{"formula": "MgCdZn4O6", "sg": "#8", "xc": "vdW-DF2", "theoretical minimum direct band gap [eV]": 1.096}
{"formula": "MoRu3", "sg": "#194", "case": "+3% biaxial strain in the (0001) plane, other dimensions held", "xc": "DFT-r2SCAN", "average DOS within approximately ±0.2 eV of the Fermi level [states/eV per atom]": 0.993, "average in-plane stress (σxx + σyy)/2 (tensile > 0) [GPa]": 18.60}
{"formula": "GeSi3", "sg": "#115", "case": "+3.6% biaxial strain in the (100) plane", "xc": "DFT-PBEsol", "lattice constant c [Å]": 5.673, "D_calc [g/cc]": 2.989, "average nearest-neighbour interatomic distance [Å]": 2.399, "d_min(Ge–first shell) [Å]": 2.417, "maximum distance from Ge to its first-shell neighbors [Å]": 2.458, "strain along the (100) plane normal [%]": -1.469}
{"formula": "Hf3ZrO8", "sg": "#1", "case": "+1.5% biaxial strain in the (001) plane", "xc": "GW (G₀W₀@PBE)", "theoretical minimum direct band gap [eV]": 5.897}
{"formula": "Pb2TlTaO6", "sg": "#225", "xc": "SevenNet-l3i5 (machine-learned potential)", "cell volume per atom [A^3/atom]": 15.0}
{"formula": "Fe6GaSn", "sg": "#187", "case": "no spin", "xc": "DFT-PBEsol", "lattice constant a [Å]": 5.147, "lattice constant c [Å]": 4.044, "D_calc [g/cc]": 9.369, "average nearest-neighbour interatomic distance [Å]": 2.443}
{"formula": "copper aluminum ditelluride (CuAlTe2)", "sg": "#38", "xc": "rev-vdW-DF2", "average DOS within approximately ±0.2 eV of the Fermi level [states/eV per atom]": 0.245, "average band velocity magnitude at EF [10⁵ m/s]": 8.732}
{"formula": "B32 LiZn", "xc": "DFT-PBE", "E_form [eV per atom]": -0.21}
{"formula": "CdMgTe2", "sg": "P3m1", "xc": "PBE0@PBE", "theoretical bandgap [eV]": 2.64}
{"formula": "CuZn2GaSe4", "sg": "R3m", "case": "+2% biaxial strain in the (0001) plane", "xc": "DFT-r2SCAN", "theoretical bandgap [eV]": 0.00}
{"formula": "Pb4AsTe2Br", "sg": "P-1", "case": "P-1 order", "xc": "PET-OMAD-S (machine-learned potential)", "E_form [eV per atom]": -0.39}
{"formula": "V2W3N5", "sg": "P-6m2", "xc": "PET-OMat-S (machine-learned potential)", "E_form [eV per atom]": -0.64}
{"formula": "WGe2SiO8", "sg": "#44", "case": "at 4 GPa", "xc": "DFT-r2SCAN", "theoretical bandgap [eV]": 0.00}
{"formula": "Cd6Se5Te", "sg": "#156", "xc": "PET-OMat-S (machine-learned potential)", "single-crystal elastic constant C44 [GPa]": 13.18, "VRH Poisson's ratio": 0.341, "longitudinal sound velocity vl (polycrystalline) [km s⁻¹]": 3.394, "polycrystalline shear wave velocity [km s⁻¹]": 1.669, "Debye temperature from elastic constants [K]": 177.8}
{"formula": "CoRhNiAl3", "sg": "#156", "xc": "DFT-PBE", "net magnetization [μB per atom]": 0.09}
{"formula": "ZrVW", "sg": "Imma", "case": "-1.2% biaxial strain in the (010) plane", "xc": "PET-OMAD-S (machine-learned potential)", "cell volume per atom [A^3/atom]": 16.9}
{"formula": "ε-cobalt monosilicide", "xc": "GFN1-xTB (tight binding)", "remark": "without LO-TO splitting", "maximum zone-center phonon frequency (no LO-TO splitting) [1/cm]": 411, "lab value": "highest zone-centre phonon 423.4 cm⁻¹ (B20 cubic, single crystal, 40 K, inelastic neutron scattering)"}
{"formula": "SrCaTi2O6", "sg": "#121", "xc": "DFT-PBEsol", "lattice constant a [Å]": 5.405, "lattice constant c [Å]": 7.805, "D_calc [g/cc]": 4.652, "average nearest-neighbour interatomic distance [Å]": 2.057, "d_min(Ca–first shell) [Å]": 2.427, "maximum distance from Ca to its first-shell neighbors [Å]": 2.703}
{"formula": "YSc2In2N5", "sg": "#44", "xc": "DFT-r2SCAN", "electron band mass [mₑ]": 0.33}
{"formula": "In4As3P", "sg": "#215", "xc": "GFN1-xTB (tight binding)", "bulk modulus K [GPa]": 56}
{"formula": "CsAsBr4", "sg": "#65", "xc": "DFT-PBEsol", "cell volume per atom [A^3/atom]": 39.5}
{"formula": "HgSiSb2", "sg": "#160", "case": "at 1.5 GPa", "xc": "DFT-PBE", "theoretical bandgap [eV]": 0.00}
{"formula": "AlInGa2O6", "sg": "#146", "xc": "MACE-MPA-0+D3(BJ) (machine-learned potential)", "bulk modulus K [GPa]": 197}
{"formula": "NiCu2Zn", "sg": "P4/mmm", "case": "-3% uniaxial strain along [001]", "xc": "DFT-r2SCAN", "cell volume per atom [A^3/atom]": 11.4, "lab value": "unstrained NiCu2Zn (P4/mmm): volume 12.01 Å³/atom (diffraction)"}